{"formula": "rock-salt YTe", "sg": "Fm-3m", "xc": "DFT-r2SCAN", "atomic volume [Å³/atom]": 29.3, "lab value": "volume 28.30 Å³/atom (diffraction)"}
{"formula": "AlSbO4", "sg": "P2/c", "xc": "r2SCAN+rVV10", "atomic volume [Å³/atom]": 9.9}
{"formula": "Th5Ge2S3", "sg": "I4/mmm", "xc": "DFT-PBE", "atomic volume [Å³/atom]": 25.4}
{"formula": "MgMo3S4", "sg": "P-1", "xc": "r2SCAN+rVV10", "atomic volume [Å³/atom]": 17.5}
{"formula": "Cu2Ca3Si2", "sg": "Imm2", "xc": "DFT-r2SCAN", "atomic volume [Å³/atom]": 22.5}
{"formula": "Re2LuC2", "sg": "Cmcm", "xc": "DFT-r2SCAN", "atomic volume [Å³/atom]": 12.8}
{"formula": "Bi2O2Se", "sg": "I4/mmm", "xc": "DFT-PBEsol", "atomic volume [Å³/atom]": 18.2, "lab value": "volume 18.49 Å³/atom (diffraction)"}
{"formula": "GeOF2", "sg": "Cmcm", "xc": "r2SCAN+rVV10", "atomic volume [Å³/atom]": 10.5}
{"formula": "antiperovskite PbSc3B", "xc": "r2SCAN+rVV10", "atomic volume [Å³/atom]": 20.2, "lab value": "volume 19.75 Å³/atom (diffraction)"}
{"formula": "Rb2SiF6", "sg": "P-3m1", "xc": "DFT-r2SCAN", "atomic volume [Å³/atom]": 14.9}
{"formula": "BeZnS2", "sg": "Pna2_1", "xc": "r2SCAN+rVV10", "atomic volume [Å³/atom]": 16.7}
{"formula": "BiPO4", "sg": "I41/a", "xc": "DFT-r2SCAN", "atomic volume [Å³/atom]": 11.8, "lab value": "BiPO4 (P21/m): volume 13.44 Å³/atom (diffraction)"}